Simulation summary

We ran MACE-MPA-0 (machine-learned potential) on PbAl₂SrO₆ [P4/mmm] and found that its Voigt–Reuss–Hill shear modulus is 59.34 GPa, its VRH Young's modulus is 154.3 GPa, its C11 is 184.8 GPa, its C12 is 108.0 GPa, its C13 is 91.30 GPa and its C33 is 209.7 GPa.

When FeIr3Ni2 [P3m1] is calculated with PET-OMat-S (machine-learned potential), the Voigt–Reuss–Hill shear modulus is 119.8 GPa, the VRH Young's modulus is 312.9 GPa, the C11 is 474.8 GPa, the C12 is 176.6 GPa, the C13 is 172.7 GPa and the C33 is 436.5 GPa.

When Si₇Ge [P4̄3m] is calculated with GFN1-xTB (tight binding), the Voigt–Reuss–Hill shear modulus is 44.35 GPa, the VRH Young's modulus is 112.7 GPa, the C11 is 125.5 GPa, the C12 is 60.21 GPa, the C44 is 54.48 GPa and the isotropic Poisson ratio (VRH) is 0.271.

When nickel monoxide (NiO) [R3̄m] is calculated with PBEsol (remark: doubtful), the Voigt–Reuss–Hill shear modulus is 74.39 GPa, the VRH Young's modulus is 202.1 GPa, the C11 is 335.1 GPa, the C12 is 181.8 GPa, the C13 is 200.9 GPa and the C33 is 298.5 GPa. When it is measured, the shear modulus is 89.5 GPa (trigonal, single crystal, 300 K, Hill average from single-crystal constants, ultrasonic pulse) and the Young's modulus is 231.9 GPa (single crystal, 298 K, Voigt-Reuss-Hill average of measured pseudocubic elastic constants).

When strontium disulfide (SrS₂) [I4/mcm] is calculated with PBEsol, the Voigt–Reuss–Hill shear modulus is 31.05 GPa, the VRH Young's modulus is 78.27 GPa, the C11 is 87.54 GPa, the C12 is 54.90 GPa and the C13 is 28.10 GPa.

When wurtzite aluminum arsenide [P6₃mc] is calculated with PBE, the Voigt–Reuss–Hill shear modulus is 38.64 GPa, the VRH Young's modulus is 97.29 GPa, the C11 is 124.1 GPa, the C12 is 45.04 GPa and the C13 is 31.38 GPa. As measured, AlAs (F-43m) has a shear modulus of 44 GPa and a Young's modulus of 116 GPa.

When CuScSTe [Pmm2] is calculated with PET-OMat-S (machine-learned potential), the Voigt–Reuss–Hill shear modulus is 22.19 GPa, the VRH Young's modulus is 54.95 GPa, the isotropic Poisson ratio (VRH) is 0.238, the v_L (polycrystal) is 3.588 km/s, the polycrystalline shear wave velocity is 2.103 km/s and the θ_D from the mean sound velocity is 247.0 K.

When Cs2PbSnF6 [P4/mmm] is calculated with SevenNet-0 (machine-learned potential), the Voigt–Reuss–Hill shear modulus is 15.98 GPa, the VRH Young's modulus is 42.50 GPa, the C11 is 76.98 GPa, the C12 is 23.70 GPa, the C13 is 24.00 GPa and the C33 is 76.10 GPa.

When BiNi₂Y₂Sb [R3m] is calculated with PET-OMat-S (machine-learned potential), the Voigt–Reuss–Hill shear modulus is 55.01 GPa, the VRH Young's modulus is 135.2 GPa, the C11 is 155.1 GPa, the C12 is 45.19 GPa, the C13 is 50.73 GPa and the C33 is 145.5 GPa.

We ran MACE-MPA-0 (machine-learned potential) on gallium tantalate (GaTaO₄) [I4₁/amd] and found that its Voigt–Reuss–Hill shear modulus is 81.29 GPa, its VRH Young's modulus is 218.4 GPa, its C11 is 443.1 GPa, its C12 is 96.09 GPa, its C13 is 141.0 GPa and its C33 is 455.3 GPa.

When rock-salt BaO [Fm-3m] is calculated with PBEsol, the Voigt–Reuss–Hill shear modulus is 38.47 GPa, the VRH Young's modulus is 99.19 GPa, the C11 is 138.3 GPa, the C12 is 48.46 GPa and the C44 is 34.68 GPa. Experimentally, it has a shear modulus of 36.7 GPa (rock salt, 280 K, adiabatic, Hill average of single-crystal constants, ultrasonic pulse), a C11 of 121 GPa (rocksalt), a C12 of 48.1 GPa (single crystal, 293 K, ultrasonic) and a C44 of 34 GPa (NaCl structure).

We ran PET-MAD-S 1.6 (machine-learned potential) on tungsten trisulphide (WS₃) [P4/nmm] and found that its Voigt–Reuss–Hill shear modulus is 23.57 GPa, its VRH Young's modulus is 59.96 GPa, its C11 is 136.4 GPa, its C12 is 85.34 GPa, its C13 is 16.21 GPa and its C33 is 29.66 GPa.

When MgCdZnO3 [Cm] is calculated with SevenNet-l3i5 (machine-learned potential), the Voigt–Reuss–Hill shear modulus is 33.02 GPa and the VRH Young's modulus is 90.17 GPa.

When Hf₂Si₂SO₇ [Cm] is calculated with MACE-MPA-0 (machine-learned potential), the Voigt–Reuss–Hill shear modulus is 58.79 GPa, the VRH Young's modulus is 150.0 GPa, the isotropic Poisson ratio (VRH) is 0.276, the v_L (polycrystal) is 5.568 km/s, the polycrystalline shear wave velocity is 3.098 km/s and the θ_D from the mean sound velocity is 441.6 K.

We ran PBEsol on rock-salt BaS [Fm-3m] and found that its Voigt–Reuss–Hill shear modulus is 25.99 GPa, its VRH Young's modulus is 65.73 GPa, its C11 is 104.2 GPa, its C12 is 17.70 GPa and its C44 is 18.24 GPa.

We ran Stillinger-Weber (force field) on Cd₃HgS₃Se [P3m1] and found that its Voigt–Reuss–Hill shear modulus is 34.12 GPa, its VRH Young's modulus is 86.23 GPa, its C11 is 108.5 GPa, its C12 is 38.85 GPa, its C13 is 34.80 GPa and its C33 is 113.1 GPa.

When gallium antimonide (GaSb) [F4̄3m] (on the lattice of InSb) is calculated with PBEsol, the Voigt–Reuss–Hill shear modulus is 22.09 GPa, the VRH Young's modulus is 46.47 GPa, the C11 is 41.89 GPa, the C12 is 4.99 GPa, the C44 is 24.90 GPa and the isotropic Poisson ratio (VRH) is 0.052. In the lab, unstrained GaSb (phase not stated) shows a shear modulus of 34.2 GPa (isotropic average). In the lab, unstrained GaSb (sphalerite, F-43m) shows a Young's modulus of 76 GPa and a Poisson's ratio of 0.3.

When In₂CuAgPt₄ [P4/mmm] is calculated with MACE-MPA-0 (machine-learned potential), the Voigt–Reuss–Hill shear modulus is 53.11 GPa, the VRH Young's modulus is 143.1 GPa, the C11 is 216.3 GPa, the C12 is 127.0 GPa, the C13 is 132.5 GPa and the C33 is 189.9 GPa.

We ran MACE-MPA-0 (machine-learned potential) on Al₆NP₂As₃ [P3m1] and found that its Voigt–Reuss–Hill shear modulus is 27.62 GPa, its VRH Young's modulus is 74.79 GPa, its C11 is 107.5 GPa, its C12 is 73.76 GPa, its C13 is 60.71 GPa and its C33 is 170.8 GPa.

We ran EAM (force field) on NiPtCo₂ [Cmmm] and found that its Voigt–Reuss–Hill shear modulus is 60.55 GPa, its VRH Young's modulus is 164.6 GPa, its isotropic Poisson ratio (VRH) is 0.360, its v_L (polycrystal) is 4.587 km/s, its polycrystalline shear wave velocity is 2.148 km/s and its θ_D from the mean sound velocity is 316.6 K.

When Al₅ScN₆ [P3m1] is calculated with PET-MAD-S 1.6 (machine-learned potential), the Voigt–Reuss–Hill shear modulus is 89.25 GPa, the VRH Young's modulus is 230.5 GPa, the C11 is 340.5 GPa, the C12 is 114.5 GPa, the C13 is 104.9 GPa and the C33 is 326.3 GPa.

We ran PBE on indium monotelluride-I (remark: doubtful) and found that its Voigt–Reuss–Hill shear modulus is 11.89 GPa, its VRH Young's modulus is 29.66 GPa, its C11 is 29.78 GPa, its C12 is 12.51 GPa, its C13 is 11.41 GPa and its C33 is 49.88 GPa.

When Hf₂SiN₄ [Imma] is calculated with MACE-MPA-0 (machine-learned potential), the Voigt–Reuss–Hill shear modulus is 94.49 GPa, the VRH Young's modulus is 246.0 GPa, the isotropic Poisson ratio (VRH) is 0.302, the v_L (polycrystal) is 6.087 km/s, the polycrystalline shear wave velocity is 3.243 km/s and the θ_D from the mean sound velocity is 475.9 K.

When Y₂GaInN₄ [Pm] is calculated with MACE-MPA-0 (machine-learned potential), the Voigt–Reuss–Hill shear modulus is 37.92 GPa, the VRH Young's modulus is 101.0 GPa, the isotropic Poisson ratio (VRH) is 0.332, the v_L (polycrystal) is 5.308 km/s, the polycrystalline shear wave velocity is 2.663 km/s and the θ_D from the mean sound velocity is 351.1 K.

We ran PBEsol on TiZrO4 [Cmmm] (at 5 GPa) and found that its Voigt–Reuss–Hill shear modulus is 99.96 GPa and its VRH Young's modulus is 263.7 GPa. In the lab, TiZrO4 (alloy, Pbcn) shows a Young's modulus of 161 GPa (impulse excitation on ceramics of several porosities).

We ran PET-OMat-S (machine-learned potential) on SiSn [P6̄m2] and found that its Voigt–Reuss–Hill shear modulus is 34.64 GPa, its VRH Young's modulus is 85.20 GPa, its C11 is 102.8 GPa, its C12 is 33.61 GPa, its C13 is 20.01 GPa and its C33 is 120.4 GPa.

When thallium sesquioxide (Tl₂O₃) [R3̄c] is calculated with LDA (remark: doubtful), the Voigt–Reuss–Hill shear modulus is 37.64 GPa, the VRH Young's modulus is 103.0 GPa, the C11 is 228.2 GPa, the C12 is 141.7 GPa, the C13 is 93.56 GPa and the C33 is 134.9 GPa.

We ran PBE+D3(BJ) on cadmium metastannate (CdSnO₃) [R32] and found that its Voigt–Reuss–Hill shear modulus is 45.03 GPa, its VRH Young's modulus is 122.3 GPa, its C11 is 229.3 GPa, its C12 is 146.9 GPa and its C13 is 95.65 GPa.

We ran r2SCAN on Heusler SnCo₂Ta (remark: doubtful: the cell is unstable against strain in DFT) and found that its Voigt–Reuss–Hill shear modulus is 95.31 GPa, its VRH Young's modulus is 247.1 GPa, its C11 is 300.1 GPa, its C12 is 153.0 GPa, its C44 is 113.3 GPa and its isotropic Poisson ratio (VRH) is 0.296.

We ran PET-OMAD-S (machine-learned potential) on ZnMgSSe [R3m] and found that its Voigt–Reuss–Hill shear modulus is 20.28 GPa, its VRH Young's modulus is 54.52 GPa, its C11 is 93.08 GPa, its C12 is 44.28 GPa, its C13 is 38.27 GPa and its C33 is 96.60 GPa.

We ran MACE-MPA-0 (machine-learned potential) on B2 iron rhodium [Pm3̄m] and found that its Voigt–Reuss–Hill shear modulus is 59.69 GPa, its VRH Young's modulus is 162.8 GPa, its C11 is 229.7 GPa, its C12 is 182.6 GPa, its C44 is 109.2 GPa and its isotropic Poisson ratio (VRH) is 0.363. Experimentally, it has a Young's modulus of 170 GPa (measured Young's modulus).

We ran PBE on SnTiSr₂O₆ [P4/mmm] and found that its Voigt–Reuss–Hill shear modulus is 96.09 GPa, its VRH Young's modulus is 239.1 GPa, its C11 is 290.1 GPa, its C12 is 87.02 GPa and its C13 is 87.96 GPa.